First-principles data

orthorhombic lithium thioindate (Pmmm) | DFT-PBE | effective mass of electrons: 0.52 m_0
hexagonal VTaSe4 (P-6m2), biaxial ε∥ = -2%, (0001) plane | PBE+D3(BJ) | unit-cell edge length a: 3.300 Å | c: 12.57 Å | theoretical density: 7.671 g/cm³ | average nearest-neighbor distance: 2.527 Å | shortest V nearest-neighbour distance: 2.482 Å | largest V–ligand distance in the first coordination shell: 2.482 Å
rhombohedral AgAl (R-3m) | PW91 | average DOS within approximately ±0.2 eV of the Fermi level: 0.347 states/eV per atom | mean Fermi velocity ⟨vF⟩: 9.288 10⁵ m/s
willemite-II silicon nitride, +2% uniaxial deformation along [001] | SevenNet-0 (machine-learned potential) | E_strained − E_unstrained: 2.791 meV atom⁻¹ | uniaxial normal stress (compression negative): 4.634 GPa
trigonal GeSnO4 (P312) | DFT-PBEsol | average volume per atom: 20.5 Å³/atom
hexagonal MgZnO2 (P-6m2), +0.8% uniaxial deformation along [0001] | HSE06@PBE | computed VBM–CBM gap: 3.03 eV [measured: Mg0.5Zn0.5O (alloy): band gap = 4.5 eV (film, metastable solid solution)]
elpasolite Cs2LiYCl6 (Fm-3m) | HSE06@PBE | computed smallest direct gap: 6.536 eV [measured: band gap = 7.5 eV (estimate from optical spectroscopy)]
cubic GaAl3N4 (P-43m) | CHGNet 0.3.0 (machine-learned potential) | average volume per atom: 10.9 Å³/atom
orthorhombic TiMo6 (Fmmm) | DFT-PBEsol | largest Mo–ligand distance in the first coordination shell: 2.724 Å
MnCoPt3Ni3 (P4mm) | DFT-PBEsol | E_form: -0.09 eV per atom
epsilon-InSe (P-6m2) | PBE+D3(BJ) | theoretical density: 5.545 g/cm³ | average nearest-neighbor distance: 2.655 Å | unit-cell edge length a: 4.023 Å | c: 16.56 Å | shortest In–X distance (X any atom): 2.655 Å [measured: a = 4.005, c = 16.64 Å (X-ray diffraction); InSe (rhombohedral, R3m): density = 5.53 g/cm³]
BiSbSTe2 (R3m), -2% biaxial strain in the (0001) plane | DFT (LDA) | computed smallest direct gap: 0.633 eV